{"formula": "lanthanum antimonide (LaSb)", "sg": "I41md", "xc": "r²SCAN", "volume [A^3/atom]": 35.6, "observed": "LaSb (Fm-3m): volume 34.35 Å³/atom (diffraction)"}